Calculated properties

| Crystal | Symmetry | Case | Theory | Theoretical direct band gap [eV] | observed |
|---|---|---|---|---|---|
| MoSeTe | P-3m1 | 2D sheet, 2-layer slab | r²SCAN | 1.381 | - |
| B1 aluminium nitride(110) | - | thickness t = 8.6 Å | PBE+D3(BJ) | 1.051 | AlN (F-43m): smallest direct gap = 5.93 eV (film, spectroscopic ellipsometry) |
| moganite (silicon(IV) oxide) | C2/c | (001) facet, thickness t = 3.4 Å | HSE06@PBE | 6.876 | bulk SiO2 (P42/mnm): optical gap = 8.75 eV (single crystal, 290 K, optical absorption threshold) |
| Bi₂SeTe₂ | R3m | - | optB88-vdW | 0.444 | Bi2SeTe2 (kawazulite, rhombohedral tetradymite-type, R-3m): band gap = 0.3 eV (single crystal, 295 K, infrared reflectance with Kramers-Kronig analysis) |
| chalcopyrite copper aluminum selenide(110) | - | thickness t = 5.9 Å | PBE | 0.906 | bulk CuAlSe2 (I-42d): band gap = 2.67 eV (direct) |
| Bi₃SbTe₆ | Pm | 2D sheet, 2-layer slab | GLLB-SC | 1.078 | - |
| AlSb | F-43m | (110) surface, 8.8 Å film | rVV10 | 1.345 | bulk AlSb (zincblende, F-43m): smallest direct gap = 2.39 eV (0 K) |
| BiSbSeTe₂ | R3m | 2D sheet, 1-layer | HSE06@PBE | 1.727 | - |
| stolzite (lead tungsten oxide) | - | - | rev-vdW-DF2 | 3.270 | optical gap = 3.8 eV (Urbach fit of room-temperature absorption edge) |
| hexagonal trisodium antimonide(0001) | P6₃/mmc | thickness t = 18.9 Å | HSE06 | 1.116 | bulk Na3Sb (α, P63/mmc): band gap = 1.1 eV |
| ordered In₀.₆Al₀.₄As₀.₄Sb₀.₆(100) | Imm2 | thickness t = 6.7 Å | PBE | 0.570 | - |
| Li₂ZrN₂ (lithium zirconium nitride) | P-3m1 | - | HSE06@PBE | 3.707 | - |
| ordered Na₀.₅Li₀.₅S | C2/m | - | HSE06@PBE | 2.764 | - |
| ordered Sn₀.₅Ge₀.₅O₂(010) | P2₁/c | thickness t = 4.7 Å | PBE | 1.986 | - |
| Ge₄H | - | 2D sheet, outermost H replaced by Cl | LAK | 0.760 | - |
| AuScSSe | P3m1 | 2D sheet, 1-layer | PBE+D3(BJ) | 0.287 | - |
| RbGaF₄ | - | (100) slab, roughly 7 angstroms thick, using the ordered phase's crystallographic axes, outermost fluorine atoms replaced by bromine | HSE06@PBE | 5.492 | - |
| PbBrI | R3m | sheet, 3 layers | HSE06@PBE | 3.090 | - |
| 1T-stannic selenide | - | 2D sheet, 2-layer slab | HSE06@PBE | 1.560 | bulk SnSe2 (CdI2 type, P-3m1): smallest direct gap = 1.62 eV (single crystal, 300 K, forbidden direct transitions, optical absorption edge) |
| rhombohedral cesium trichlorogermanate(11-20) | R3m | thickness t = 11.6 Å | HSE06@PBE | 3.630 | - |
| WMoTe4 | C2/m | - | HSE06@PBE | 1.419 | - |
| ordered ZnSe₀.₅Te₀.₅ | P3m1 | - | LDA | 0.404 | ZnSe0.5Te0.5 (alloy, F-43m): band gap = 2.12 eV |
| scotlandite (lead sulphite) | - | (010) facet, thickness t = 5.4 Å | PBE+rVV10L | 3.406 | - |
| Bi2OS2 | P4/nmm | sheet, 1 layer | PBE+D3(BJ) | 0.961 | bulk Bi2OS2 (tetragonal layered, CeOBiS2 type, P4/nmm): band gap = 0.99 eV (powder, diffuse reflectance) |